Computed values

Cd4PbSe5 (space group I-4); HSE06; theoretical band gap Eg: 2.10 eV
ZnCd3Mg2S6 (space group C222); HSE06; theoretical band gap Eg: 2.95 eV
Al2Ti5 (space group C2/m), pressure: 12 GPa; HISS; theoretical band gap Eg: 0.00 eV
BiKS2 (space group P-3m1); AM05; theoretical band gap Eg: 1.23 eV; vs lab value: BiKS2 (R-3m): band gap = 1.55 eV (powder, diffuse reflectance)
Al2Ti (space group Cmmm); HSE06; theoretical band gap Eg: 0.00 eV
Ga3InSb2As2 (space group R3m); optB86b-vdW; theoretical band gap Eg: 0.00 eV
Ge7Si (space group Cm); HISS+SOC; theoretical band gap Eg: 1.14 eV
Rb2AgRhF6 (space group Fm-3m); HSE06; theoretical band gap Eg: 3.81 eV
Pb5S4Se (space group R3m); r2SCAN; theoretical band gap Eg: 1.61 eV
GaCsS2 (space group C2), in the CsGaSe2 lattice; LDA; theoretical band gap Eg: 2.77 eV
Sn11C (space group P3m1); HSE06; theoretical band gap Eg: 0.00 eV
Sn2Ba3O7 (space group Cmmm); r2SCAN; theoretical band gap Eg: 2.52 eV
GaB4As2P2Sb (space group P1); HSE06; theoretical band gap Eg: 1.54 eV
MgLa3N (space group P4/mmm); HSE06; theoretical band gap Eg: 0.00 eV
Tl2O2ClI (space group Pmm2), (001) biaxial strain, ε = +1.2%; LDA; theoretical band gap Eg: 0.00 eV
SrSn4Se5 (space group Immm), -1% uniaxial strain along [010]; rev-vdW-DF2; theoretical band gap Eg: 0.21 eV
Zn3TeN4 (space group I-42m); HISS; theoretical band gap Eg: 2.65 eV
hcp Pd; vdW-DF3-opt1; theoretical band gap Eg: 0.00 eV; vs lab value: Pd (phase not stated): band gap = 0 eV (a metal, no gap)
SrOF (space group C2/m), in the CaOF lattice; HSE06; theoretical band gap Eg: 6.09 eV
TiSn2S2Se4 (space group P-3m1); rVV10 (remark: doubtful: the gap is so narrow that the bands may be crossed or inverted); theoretical band gap Eg: 0.08 eV
NiSi2 (space group Fm-3m), (111) biaxial strain, ε = +1.2%; LDA; theoretical band gap Eg: 0.00 eV
AuPd2Pt (space group P4/mmm), in the PtPd2Cu lattice; r2SCAN; theoretical band gap Eg: 0.00 eV
CsNaAsH (space group P3m1); DSH; theoretical band gap Eg: 2.18 eV
V2S3Se (space group Pm); HSE06; theoretical band gap Eg: 0.00 eV
CrNb5 (space group Cmmm), pressure: 20 GPa; WC; theoretical band gap Eg: 0.00 eV
MoSeTe (space group Pm); r2SCAN+D3(BJ); theoretical band gap Eg: 1.00 eV
AlPS4 (space group I-4), +1.5% biaxial strain in the (001) plane; HSE06; theoretical band gap Eg: 3.60 eV
Al2PSb (space group Pmc2_1); LDA; theoretical band gap Eg: 0.77 eV
SrCaIr4Ge4 (space group Cmmm); HSE06; theoretical band gap Eg: 0.00 eV
SnSiO4 (space group I41/a); HSE06; theoretical band gap Eg: 3.97 eV
BaSiF6 (space group R-3); DD-RSH-CAM; theoretical band gap Eg: 14.45 eV
Ba4SiP (space group P4/mmm); HSE06; theoretical band gap Eg: 0.00 eV